DFT results

* ordered Ca$_{0.5}$Sr$_{0.5}$TiO$_{3}$ (space group Pmm2, no. 25), -1.5% biaxial strain in the (001) plane: rigid-ion Morse (force field) (remark: doubtful: it relaxed to a cell whose proportions differ from the given one's by over 8%) atomic volume 11.6 Å³/atom
* Zn$_{5}$CuO$_{6}$ (space group P$\bar{4}$m2, no. 115): SevenNet-l3i5 (machine-learned potential) atomic volume 12.3 Å³/atom
* Zn$_{2}$PCl (space group P$\bar{6}$m2, no. 187): DFT-LDA atomic volume 19.1 Å³/atom
* FeLa$_{2}$LiO$_{6}$ (space group R$\bar{3}$, no. 148), -1.2% biaxial strain in the (0001) plane: DFT (PBEsol) atomic volume 10.8 Å³/atom
* RuNbB (space group P$\bar{6}$2m, no. 189), +1.5% uniaxial strain along [11-20]: PET-OMat-S (machine-learned potential) atomic volume 12.5 Å³/atom
* ordered Hf$_{0.5}$Zr$_{0.5}$O$_{2}$ (space group Cmmm, no. 65): SevenNet-l3i5+D3(BJ) (machine-learned potential) atomic volume 12.9 Å³/atom
* rocksalt scandium nitride (space group Fm$\bar{3}$m, no. 225): CHGNet 0.3.0 (machine-learned potential) atomic volume 11.6 Å³/atom [lab value: volume 11.46 Å³/atom (diffraction)]
* NiFe$_{3}$O$_{4}$ (space group Pmmm, no. 47), +1% biaxial strain in the (001) plane: DFT (PBEsol) atomic volume 9.5 Å³/atom